{"compound": "Ta₅Fe₄P₄", "space_group": "I4/m", "method": "PBE", "enthalpy of formation [eV per atom]": -0.73}
{"compound": "TiCo₂Al", "space_group": "P4/mmm", "system": "-3% uniaxial deformation along [001]", "method": "PBE", "electronic DOS in a window of about ±0.2 eV centered on the Fermi energy [states/eV per atom]": 0.534, "avg. Fermi velocity vF [10⁵ m/s]": 2.976, "electron spin polarization in an energy window around EF [%]": 23.08, "maximum atom-resolved spin moment [μ_B]": 0.501, "lab value": "unstrained TiCo2Al (Fm-3m): ordered moment 0.35 μB (for Co)"}
{"compound": "BiSb₃STe₅", "space_group": "R3m", "method": "HSE06", "computed Eg^dir [eV]": 0.412}
{"compound": "wurtzite gallium nitride", "space_group": "P6₃mc", "method": "RPBE+D3", "average volume per atom [Å³/atom]": 12.1, "lab value": "volume 11.52 Å³/atom (diffraction)"}
{"compound": "YSc₃In₂N₆", "space_group": "Cm", "system": "-2.25% uniaxial deformation along [100]", "method": "PBE", "distance from In to its farthest first-shell neighbor [Å]": 2.417, "mean transverse strain ε_trans [%]": 0.670}
{"compound": "NiTi₂", "space_group": "Fm3̄m", "method": "EAM (force field)", "lowest Γ-point phonon frequency excluding acoustic modes (imaginary reported as negative) [cm^-1]": 229.6}
{"compound": "B2 HfRu", "space_group": "Pm3̄m", "method": "PW91", "average volume per atom [Å³/atom]": 17.1, "lab value": "volume 16.77 Å³/atom (diffraction)"}
{"compound": "KNaH₂S₂", "space_group": "Pm", "method": "GW (G0W0@LDA)", "computed Eg^dir [eV]": 4.930}
{"compound": "Ge₂PbC₃", "space_group": "P3m1", "method": "MACE-MPA-0 (machine-learned potential)", "remark": "doubtful: it relaxed to a cell whose proportions differ from the given one's by over 8%", "average volume per atom [Å³/atom]": 14.9}
{"compound": "marcasite-type ruthenium diphosphide", "method": "r²SCAN", "computed Eg^dir [eV]": 1.124}
{"compound": "wurtzite mercury telluride", "space_group": "P6₃mc", "method": "r²SCAN", "remark": "without LO-TO splitting", "highest Γ-point phonon frequency [cm^-1]": 134, "lab value": "HgTe (zinc blende, F-43m): highest zone-centre phonon 116 cm⁻¹ (film, 1.5 K, resonant Raman scattering)"}
{"compound": "WMoN", "space_group": "R3m", "system": "pressure: 6 GPa", "method": "PBEsol", "electronic DOS in a window of about ±0.2 eV centered on the Fermi energy [states/eV per atom]": 0.540, "avg. Fermi velocity vF [10⁵ m/s]": 4.117}
{"compound": "MnWO4", "space_group": "P2/c", "system": "spins ferromagnetic", "method": "r²SCAN", "net spin moment [Bohr magnetons per atom]": 0.83}
{"compound": "YScGaN3", "space_group": "Cmmm", "method": "PBEsol", "average volume per atom [Å³/atom]": 11.9}
{"compound": "trigonal tellurium", "space_group": "P3₁21", "system": "+2% uniaxial deformation along [11̄00]", "method": "MACE-MPA-0+D3(BJ) (machine-learned potential)", "remark": "doubtful: it relaxed to a cell whose proportions differ from the given one's by over 8%", "energy relative to the unstrained structure [meV/atom]": 0.760, "applied uniaxial stress (σ > 0 for tension) [GPa]": 0.382}
{"compound": "AlLuO₃", "space_group": "P3̄m1", "method": "PBE", "conduction-band effective mass [m_e]": 0.37}
{"compound": "TiSiN₂O", "space_group": "P2₁", "system": "(001) biaxial strain, ε = +1.5%", "method": "PET-OMat-S (machine-learned potential)", "energy relative to the unstrained structure [meV/atom]": 3.107, "average in-plane stress (tensile positive) [GPa]": 2.322}
{"compound": "Sc10CrBi5", "space_group": "I422", "method": "PBE", "lattice constant a [Å]": 11.43, "cell length c [Å]": 5.895}
{"compound": "Heusler Co2MnGa", "space_group": "Fm-3m", "system": "-0.75% uniaxial strain along [110]", "method": "PBE", "mass density [g/cm^3]": 8.651, "mean nearest-neighbour distance [Å]": 2.468, "shortest bond length from Ga to its first coordination sphere [Å]": 2.468, "distance from Ga to its farthest first-shell neighbor [Å]": 2.477, "mean transverse strain ε_trans [%]": 0.235}
{"compound": "Si3Ge3N8", "space_group": "Pm", "system": "-1.5% biaxial strain in the (001) plane", "method": "PBEsol", "computed Eg^dir [eV]": 3.372}
{"compound": "TaNbS5", "space_group": "Cm", "method": "PBEsol", "mean first-shell distance at the S site [Å]": 2.425}
{"compound": "Ta3NbO10", "space_group": "Cm", "system": "+0.75% biaxial strain in the (100) plane", "method": "PBEsol", "remark": "doubtful", "conduction-band effective mass [m_e]": 0.44}
{"compound": "Li₂CdTa₂O₇", "space_group": "I4/mmm", "method": "MACE-MPA-0 (machine-learned potential)", "GH [GPa]": 65.75, "VRH-averaged elastic modulus E [GPa]": 166.4, "C11 [GPa]": 317.2, "C12 [GPa]": 84.07, "C13 [GPa]": 68.23, "C33 [GPa]": 116.6}
{"compound": "InGaBSb₃", "space_group": "Cm", "system": "-1% uniaxial deformation along [010]", "method": "optB88-vdW", "electronic DOS in a window of about ±0.4 eV centered on the Fermi energy [states/eV per atom]": 0.119}
{"compound": "w-aluminum nitride", "system": "(101̄0) biaxial strain, ε = +1%", "method": "PBE", "static dielectric constant ε0": 8.9, "lab value": "unstrained AlN (2H, P63mc): static permittivity 8.5"}
{"compound": "VSn₂S₆", "space_group": "P3̄m1", "system": "+1.5% uniaxial deformation along [0001]", "method": "HSE06", "maximum atom-resolved spin moment [μ_B]": 1.194}
{"compound": "Cs₄GaVAs₄", "space_group": "I222", "system": "(010) biaxial strain, ε = -3.6%", "method": "PET-OMat-S (machine-learned potential)", "energy relative to the unstrained structure [meV/atom]": 10.32, "average in-plane stress (tensile positive) [GPa]": -1.243}
{"compound": "Co5CuSn2", "space_group": "Pmm2", "method": "LDA", "net spin moment [Bohr magnetons per atom]": 0.55}
{"compound": "Eu₃Sm₂Sn₃", "space_group": "P6₃/mcm", "method": "PBE+U", "lattice constant a [Å]": 9.420, "cell length c [Å]": 7.073}
{"compound": "MnFe₂Pd₃Ni₆", "space_group": "Pmm2", "method": "MACE-MPA-0 (machine-learned potential)", "GH [GPa]": 86.24, "VRH-averaged elastic modulus E [GPa]": 222.7, "Poisson's ratio (Voigt–Reuss–Hill average)": 0.291, "polycrystalline longitudinal elastic wave velocity vl [km s⁻¹]": 5.633, "aggregate shear-wave velocity VS [km s⁻¹]": 3.058, "Debye temperature (elastic) [K]": 436.8}
{"compound": "Li2CuTeS3I", "space_group": "Cm", "system": "+1% biaxial strain in the (010) plane", "method": "PBE", "conduction-band effective mass [m_e]": 0.40}
{"compound": "NiAs", "space_group": "Cmc21", "method": "r²SCAN", "remark": "doubtful: it includes the strain energy of another functional's geometry", "enthalpy of formation [eV per atom]": -0.31, "lab value": "NiAs (hexagonal, P63/mmc): formation enthalpy -72 kJ/mol (298 K)"}